First-principles data

With r2SCAN+rVV10, we obtain for Hf4GeSn3 in P-43m (at the lattice parameters of Pb4GeSn3) a theoretical smallest direct gap of 0.301 eV. With HISS+SOC, we obtain for Cu2HfS3 in C2/m a theoretical smallest direct gap of 2.134 eV. Calculations on Ca2Zn4S5Se in P3m1 with HISS yield a theoretical smallest direct gap of 2.779 eV. With HSE06, we obtain for B2Al4AsSb5 in P3m1 ([0001], [1-100] shear strain component = +2.25%) a theoretical smallest direct gap of 0.382 eV. Calculations on K2RhO2F in P-3m1 with PBE0 yield a theoretical smallest direct gap of 4.478 eV. Calculations on Ba2RuH6 in Fm-3m with GW (G0W0 from PBE) yield a theoretical smallest direct gap of 3.273 eV. With r2SCAN+rVV10, we obtain for Hf2ZrSSe5 in P3m1 a theoretical smallest direct gap of 1.396 eV. With HISS, we obtain for Cs3F2Br in P-3m1 a theoretical smallest direct gap of 5.947 eV. Measurements on K2ThCu2S4 (C2/m) at ambient pressure find a band gap of 2.17 eV (optical measurement). Calculations on K2ThCu2S4 in C2/m (at 6 GPa) with HISS yield a theoretical smallest direct gap of 2.121 eV. Calculations on Au2ZnSiS4 in I-4 with r2SCAN yield a theoretical smallest direct gap of 1.089 eV. Calculations on HgYOSe in C2 (at the lattice parameters of HgBiOSe) with TM (remark: doubtful) yield a theoretical smallest direct gap of 1.852 eV. Calculations on TlSnI3 in R-3 with HSE06 yield a theoretical smallest direct gap of 2.597 eV. With GFN1-xTB (tight binding), we obtain for GeSi3 in Pmmn (+3% (001) biaxial strain) a theoretical smallest direct gap of 0.334 eV. Calculations on CsLiSe in P4/nmm with PBEsol yield a theoretical smallest direct gap of 2.389 eV. With HSE06, we obtain for Rb3K3Hg3Te2Se in Imm2 a theoretical smallest direct gap of 2.462 eV. Calculations on ZnTiN2 in I-42d (+4.5% (001) biaxial strain) with PBEsol yield a theoretical smallest direct gap of 2.391 eV. Calculations on half-Heusler TiPtGe in F-43m with HSE06 yield a theoretical smallest direct gap of 2.563 eV. Calculations on Rb2TlSbO4 in Imm2 with HSE06 yield a theoretical smallest direct gap of 3.987 eV. Calculations on InGaSSe in R3m (-1% (0001) biaxial strain) with r2SCAN+D4 yield a theoretical smallest direct gap of 1.278 eV. With HSE03, we obtain for Rb2NaGaI4 in P2/m a theoretical smallest direct gap of 3.713 eV. With HSE06, we obtain for GaSbO4 in F-43m a theoretical smallest direct gap of 3.929 eV, a shear modulus (Hill average) of 21.62 GPa, a Young's modulus (Hill average) of 60.26 GPa, an elastic constant C11 of 108.3 GPa, an elastic constant C12 of 87.13 GPa and an elastic constant C44 of 34.72 GPa. Calculations on CdMg3S3Se in Pmm2 with HSE06 yield a theoretical smallest direct gap of 3.441 eV. Calculations on NaAlSbH in P6_3mc with MN15-L yield a theoretical smallest direct gap of 2.513 eV. Calculations on Sc2InYN4 in P2/m with r2SCAN yield a theoretical smallest direct gap of 1.210 eV.